First-principles data

As measured, Li2MgSnSe4 (orthorhombic diamond-like, Pmn21) has a band gap of 2.62 eV (powder, 300 K, UV-vis-NIR diffuse reflectance). According to HSE06, Li₂MgSnSe₄ (No. 121) has a calculated band gap of 2.5 eV.
At the r²SCAN level, YCoH6 (R-3m) shows a bulk modulus of 87 GPa.
According to r²SCAN, Sr₂TlBi₅ (No. 139) has a net moment of 0.0 μB per atom.
At the r2SCAN+U level, CsLi₂FeF₆ (No. 107) shows a density of 3.56 g/cm³ and an energy above competing phases of 88 meV/atom.